DFT results

- cubic Ba2FeWO6 (space group Fm-3m, no. 225), +2% biaxial strain parallel to (001), zero out-of-plane strain: PBEsol density of states N(E) averaged over approximately EF ± 0.2 eV 0.268 states/eV per atom, DOS spin polarization near EF -100 %, maximum local spin moment 3.653 μ_B, energy difference ΔE with respect to the unstrained lattice 9.491 meV atom⁻¹, average of the two in-plane principal stresses (tension taken as positive) 5.725 GPa [experiment: unstrained Ba2FeWO6 (I4/m): ordered moment = 3.49 μB (for Fe, 10 K, neutron powder diffraction)]
- orthorhombic Ca2CuNi2O5 (space group Cmmm, no. 65): r2SCAN maximum local spin moment 1.390 μ_B
- cubic VCoSi (space group F-43m, no. 216): AM05 bulk modulus B 204 GPa
- monoclinic Sn5Cd3O8 (space group Cm, no. 8), keeping the Sn5Ge3O8 lattice: r2SCAN density of states N(E) averaged over approximately EF ± 0.4 eV 0.165 states/eV per atom
- monoclinic SnSi2O6 (space group C2, no. 5), +5.4% shear deformation between [001] and [010]: PBE0@PBE theoretical band gap 5.95 eV
- monoclinic ordered Si0.5Ge0.5 (space group P21/m, no. 11), +2.4% biaxial strain parallel to (001): PBE lattice parameter a 5.733 Å, unit-cell edge length b 4.069 Å, unit cell dimension c 7.871 Å, theoretical density 3.644 g/cm^3, mean nearest-neighbor separation 2.416 Å, shortest Si nearest-neighbour distance 2.384 Å
- trigonal Ga2AlBN4 (space group P3m1, no. 156), at 2 GPa: r2SCAN theoretical minimum direct band gap 3.550 eV
- cubic Ni2AuSn (space group Fm-3m, no. 225): PET-OMat-S (machine-learned potential) min. optical phonon freq. at Γ (imag. as negative) 127.7 cm^-1